DFT results

formula & symmetry & system & measured & method & remark & result \\
\hline
PdSn₂ & Pnnm & - & PdSn2 (I41/acd): band gap = 0 eV (a metal, no gap) & r²SCAN & - & computed band gap 0.00 eV \\
Fe₇Al₁₂ & P-1 & - & - & r²SCAN & - & G-modulus 74 GPa; elastic modulus (E) 186 GPa \\
Na₂TiBr₆ & R-3 & - & - & HSE06+D3 & - & computed minimum direct band gap 2.63 eV; computed fundamental gap including spin–orbit effects 2.52 eV; theoretical density 3.90 g/cm^3; E_hull (compound itself excluded from the hull) 14 meV atom⁻¹ \\
melilite-type Ba₂ZnGe₂OS₆ & - & - & - & r²SCAN+rVV10 & - & G-modulus 22 GPa; elastic modulus (E) 57 GPa \\
InHf6N3 & P21/m & - & - & r²SCAN & - & theoretical density 12.76 g/cm^3; E_hull (compound itself excluded from the hull) 85 meV atom⁻¹; cohesion energy 6.69 eV/atom; density of states at the Fermi energy 0.46 per eV per atom \\
Sb16Se21S3 & P-1 & Sr on Sb's site & - & the study of a defect (r²SCAN+rVV10, against HSE06's band edges) & - & ΔH_f of the defect at E_F = E_VBM + E_g/2 in its most favorable growth limit 0.49 eV \\
Mg16S15Br & I-43m & (321) surface & - & PBEsol & perhaps lowered by a distortion & surface energy per unit area 0.65 J m-2 \\
HfSnO₄ & Cmmm & neutral hafnium vacancy (V_Hf), Hf-rich & - & r²SCAN & - & formation energy 17.61 eV \\
Cu₂SnTe₃(13-3) & Cc & - & - & r²SCAN+rVV10 & - & surface energy per unit area 0.44 J m-2 \\
MgHgZn₂S₄ & I-42m & interstitial hydrogen atom (Hᵢ) & - & the study of a defect (r²SCAN, against HSE06's band edges) & - & ΔH_f of the defect at E_F = E_VBM + E_g/2 in its most favorable growth limit 1.28 eV \\
ZrNbCo₄(110) & F-43m & - & - & r²SCAN & - & surface energy per unit area 2.52 J m-2 \\
YSb₃S₆ & P2₁/m & - & - & an optimally tuned hybrid (PBE-based) & - & tuned short-range Fock exchange fraction α 20.4 %; spread of the WF selected for tuning 2.77 Å² \\
SrLa₂Se₄ & I-42d & - & - & HSE06 & - & computed minimum direct band gap 2.65 eV; computed fundamental gap including spin–orbit effects 2.48 eV \\
CuSCN & P6₃mc & - & CuSCN (rhombohedral beta-CuSCN, R3m): smallest direct gap = 3.84 eV (film, UV-vis absorption) & HSE06 & - & computed minimum direct band gap 3.64 eV \\
Zn₂HfO₄ & C2/m & - & - & r²SCANh & - & E_form -2.53 eV/atom \\
CoAsS & Pmn2₁ & - & CoAsS (cobaltite, Pca21): density = 6.3 g/cm³ & r²SCAN+rVV10 & - & theoretical density 6.31 g/cm^3; E_hull (compound itself excluded from the hull) -80 meV atom⁻¹; cohesion energy 4.23 eV/atom \\
Pr₂Zr₃O₈Cl₂ & Pbcn & - & - & the study of doping limits (r²SCAN, against HSE06's band edges) & - & n-type doping limit below the conduction band minimum 0.92 eV \\
LiMo2O4 & Imma & - & - & r²SCAN+U & - & bulk elastic modulus 91 GPa \\
Pd15Sb & P4/mmm & - & - & r²SCAN & - & G-modulus 42 GPa; elastic modulus (E) 117 GPa \\
MoPd7 & I4/mmm & - & - & r²SCAN & - & bulk elastic modulus 199 GPa \\
Zn₅Se₄S & I-4 & - & ZnS0.2Se0.8 (P63mc): band gap = 2.84 eV (nanostructure, UV-vis absorption edge) & HSE06 & - & computed band gap 2.58 eV \\
Ba₃HfTa₄O₁₅ & Pc & - & - & r²SCAN+rVV10 & - & theoretical density 8.05 g/cm^3; E_hull (compound itself excluded from the hull) 7 meV atom⁻¹; cohesion energy 7.30 eV/atom \\
NdNi2Ge2 & I4/mmm & - & - & r²SCAN & - & E_form -0.71 eV/atom \\
Zr7SnO8Se8 & R3 & - & - & r²SCANh & - & computed band gap 1.71 eV \\
Sr2NiWO6 & I4/m & - & - & r²SCAN+U & - & elongation of the crystal's equilibrium form 1.047; equilibrium crystal shape (ECS) flatness 1; surface area fraction of the dominant form on the equilibrium crystal shape 32 %; mean surface energy of the equilibrium morphology 1.23 J m-2; formation energy of a 5 nm nanoparticle -2.508 eV/atom; equilibrium morphology sphericity 0.95 \\
Rb₂Sn₃O₇ & Pnma & - & - & r²SCAN+rVV10 & - & E_form -1.93 eV/atom \\
Bi₃Ta₁₂SbO₃₆ & Cm & - & - & r²SCANh & - & computed fundamental gap including spin–orbit effects 3.92 eV; theoretical density 8.48 g/cm^3; E_hull (compound itself excluded from the hull) 23 meV atom⁻¹ \\
InAl₂As₃ & Cc & cadmium replacing indium (Cd_In) & - & the study of a defect (r²SCAN+rVV10, against HSE06's band edges) & - & ΔH_f of the defect at E_F = E_VBM + E_g/2 in its most favorable growth limit 0.09 eV; ΔH_f of the defect at E_F = E_VBM + E_g/2 on its energetically preferred site, in its most favorable growth limit 0.09 eV \\
NiZnGa & I4/mmm & - & - & r²SCAN+rVV10 & - & theoretical density 8.13 g/cm^3; cohesion energy 3.45 eV/atom; density of states at the Fermi energy 0.436 per eV per atom \\
Mo₅B₆(131) & Cmmm & - & - & the study of adsorption in HSE06+D4 (starting from r²SCAN's structures) & - & H adsorption energy (HSE06+D4) -0.47 eV \\
VFe & Fd-3m & - & - & r²SCAN & - & theoretical density 7.23 g/cm^3; E_hull (compound itself excluded from the hull) 36 meV atom⁻¹; cohesion energy 4.74 eV/atom; density of states at the Fermi energy 0.32 per eV per atom \\
MgZr₂O₅ & Cmcm & - & - & G0W0 with the Bethe-Salpeter equation (from r²SCAN) & - & lowest direct exciton energy (G0W0+BSE) 6.01 eV; computed electron–hole binding energy counted in the optical gap E_opt 0.99 eV \\